DFT results

MgZnS2 (Pna21)
functional: r2SCAN+SOC
r2SCAN gap with the coupling: 3.47 eV

SrCa4S5 (C2/m)
functional: r2SCAN+SOC
r2SCAN gap with the coupling: 2.79 eV

Ba2SrTeO6 (R-3)
functional: r2SCAN+SOC
r2SCAN gap with the coupling: 4.27 eV

Sr2CaWO6 (P21/c)
functional: r2SCAN+SOC
r2SCAN gap with the coupling: 3.54 eV
measured: band gap = 3.6 eV (powder, diffuse reflectance)

K3Ir(CN)6 (Pbcn)
functional: r2SCAN+SOC
r2SCAN gap with the coupling: 5.70 eV

Ca4PSe2Br (P2/m)
functional: r2SCAN+SOC
r2SCAN gap with the coupling: 1.18 eV

Li2MgGeSe4 (Pmn21)
functional: r2SCAN+SOC
r2SCAN gap with the coupling: 2.18 eV

Nb3Sb(PO4)6 (Pc)
functional: r2SCAN+SOC
r2SCAN gap with the coupling: 2.08 eV

NaY2AgS4 (Imma)
functional: r2SCAN+SOC
r2SCAN gap with the coupling: 2.07 eV

C13H24OS2 (P21)
functional: r2SCAN+SOC
r2SCAN gap with the coupling: 4.73 eV

C14H9F5N2O2 (P21)
functional: r2SCAN+SOC
r2SCAN gap with the coupling: 4.06 eV

K2Li2TiS4 (P42/mcm)
functional: r2SCAN+SOC
r2SCAN gap with the coupling: 2.52 eV

MgCuH3 (Ama2)
functional: r2SCAN+SOC
r2SCAN gap with the coupling: 1.49 eV

K2Ce2MgSe6 (C2/m)
functional: r2SCAN+SOC
r2SCAN gap with the coupling: 1.11 eV

Mg(OH)F (P212121)
functional: r2SCAN+SOC
r2SCAN gap with the coupling: 6.50 eV

Li2PtBr6 (P-31m)
functional: r2SCAN+SOC
r2SCAN gap with the coupling: 1.81 eV

CaLaMgNbO6 (Cm)
functional: r2SCAN+SOC
r2SCAN gap with the coupling: 4.13 eV

KBa2Ga2F11 (I4/mmm)
functional: r2SCAN+SOC
r2SCAN gap with the coupling: 7.33 eV

Sr3CaRe2N6 (P-3m1)
functional: r2SCAN+SOC
r2SCAN gap with the coupling: 2.05 eV

Pb2Cl3F (C2/m)
functional: r2SCAN+SOC
r2SCAN gap with the coupling: 3.15 eV

C16H15Cl2NO2S (P-1)
functional: r2SCAN+SOC
r2SCAN gap with the coupling: 3.91 eV

KBe2GaF8 (C2/m)
functional: r2SCAN+SOC
r2SCAN gap with the coupling: 7.16 eV

C28H24N6NiO4S4 (P-1)
functional: r2SCAN+SOC
r2SCAN gap with the coupling: 0.89 eV

Ba3NF3 (P21/m)
functional: r2SCAN+SOC
r2SCAN gap with the coupling: 1.55 eV

C14H11IN2S (P-1)
functional: r2SCAN+SOC
r2SCAN gap with the coupling: 2.72 eV

Zr2ON2 (P1)
functional: r2SCAN+SOC
r2SCAN gap with the coupling: 2.20 eV

C11H20Cl3GaN2 (P-1)
functional: r2SCAN+SOC
r2SCAN gap with the coupling: 4.38 eV

SrBiSbO6 (P-31c)
functional: r2SCAN+SOC
r2SCAN gap with the coupling: 2.33 eV

Li4Sr3As2P2 (Immm)
functional: r2SCAN+SOC
r2SCAN gap with the coupling: 0.30 eV

SnGe2Br6 (P-3m1)
functional: r2SCAN+SOC
r2SCAN gap with the coupling: 2.10 eV

CaB6O10 (P21/c)
functional: r2SCAN+SOC
r2SCAN gap with the coupling: 6.48 eV

NaBa2ReO6 (Fm-3m)
functional: r2SCAN+SOC
r2SCAN gap with the coupling: 2.33 eV